Calculated properties

8H-ZnS (P63mc), +2.4% biaxial strain in the (0001) plane
functional: DFT (r2SCAN)
mean electron mass: 0.19 electron masses
observed: unstrained ZnS (phase not stated): electron mass 0.28 m_e (300 K)

Al6P5As (P3m1), +2% biaxial strain in the (0001) plane, other dimensions held
functional: DFT (PBEsol)
static permittivity: 11.0

rhombohedral SnHfZn2O6 (#146)
functional: DFT (PBE)
remark: doubtful
hole mass (harmonic mean over directions): 3.995 m_e

ZrPtS4 (P2/m)
functional: PBE0@PBE
calculated band gap: 1.79 eV

baddeleyite-type titanium dioxide (#14), external pressure of 16 GPa
functional: DFT (PBE)
calculated smallest direct gap: 2.421 eV
observed: TiO2 (anatase, I41/amd) at ambient pressure: smallest direct gap 3.5 eV

tetragonal MoReO6 (#99)
functional: DFT (r2SCAN)
elastic constant C33: 227.7 GPa
elastic constant C44: 64.20 GPa
Poisson's ratio (Hill average): 0.284
longitudinal speed of sound in a polycrystal: 7.485 km/s
transverse speed of sound in a polycrystal: 4.109 km/s
elastic Debye temperature: 572.0 K

NaCl-type tin arsenide
functional: PET-OMat-S (machine-learned potential)
longitudinal speed of sound in a polycrystal: 4.213 km/s
transverse speed of sound in a polycrystal: 2.418 km/s
elastic Debye temperature: 275.9 K
observed: Debye temperature 204 K (single crystal, calorimetric, T^3 term of low-temperature specific heat)

rhombohedral Mg2PI (#160)
functional: HSE06@PBE
calculated band gap: 1.97 eV

hexagonal Ga2SeS (#187)
functional: DFT (LDA)
elastic constant C33: 34.70 GPa
elastic constant C44: 9.42 GPa

SrMg2CO (P3m1)
functional: SevenNet-0 (machine-learned potential)
volume: 15.8 Å³ per atom

tetragonal lead titanate, -0.75% isotropic strain within the (100) plane
functional: WC
calculated band gap: 1.61 eV

monoclinic VTi3O8 (#12)
functional: MACE-MPA-0 (machine-learned potential)
remark: without LO-TO splitting
top optical phonon: 740 cm⁻¹

rhombohedral Hg5Cd2Te7 (#160)
functional: DFT (PBEsol)
energy of formation: -0.21 eV per atom

SnSi4Ge5 (Cm), -2% uniaxial strain along [001]
functional: SevenNet-0 (machine-learned potential)
volume: 22.9 Å³ per atom

cubic ScNi (#221), +3% isotropic strain within the (001) plane
functional: DFT (r2SCAN)
remark: without LO-TO splitting
top optical phonon: 193 cm⁻¹

trigonal Ag2AuSb (#156)
functional: RPBE
remark: doubtful
mean Fermi velocity: 9.462 10⁵ m/s

PdNi (P4/nmm)
functional: DFT (PBE)
mean Fermi velocity: 2.660 10⁵ m/s
spin polarisation near the Fermi level: -64.15 %
largest spin moment on one atom: 0.757 μB
Drude plasma energy (mean over directions): 5.722 eV
Drude plasma energy (in the basal plane): 5.958 eV
Drude plasma energy (along c): 5.216 eV

Pb3Ge2Sn (P3m1)
functional: DFT (PBEsol)
density of states within about 0.2 eV of the Fermi level: 0.211 states/eV per atom

monoclinic Ni3PtSi4 (#6), -0.8% isotropic strain within the (001) plane
functional: PET-OMat-S (machine-learned potential)
volume: 12.9 Å³ per atom

trigonal ZnCdMgO3 (#156), under biaxial strain of +1% in the (0001) plane, other dimensions fixed
functional: DFT (r2SCAN)
remark: without LO-TO splitting
top optical phonon: 617 cm⁻¹

TaVGe2Si2 (Cm)
functional: PET-OMAD-S (machine-learned potential)
energy of formation: -0.35 eV per atom

β-gallium nitride, under uniaxial strain of +3% in the [111] direction
functional: GFN1-xTB (tight binding)
volume: 13.1 Å³ per atom
observed: unstrained GaN (P63mc): volume 11.52 Å³/atom (diffraction)

tetragonal Sn2Zr3Ca3C2 (#115), -1% isotropic strain within the (100) plane
functional: DFT (PBEsol)
calculated band gap: 0.00 eV

cubic BiLiMg (#216)
functional: DFT (PBEsol)
density: 5.878 g/cm³
mean distance to the nearest neighbour: 2.804 Å
lattice constant a: 6.475 Å
mean distance from the Li site to its 8 nearest neighbours: 2.804 Å
observed: a = 6.75 Å (295 K, powder X-ray diffraction)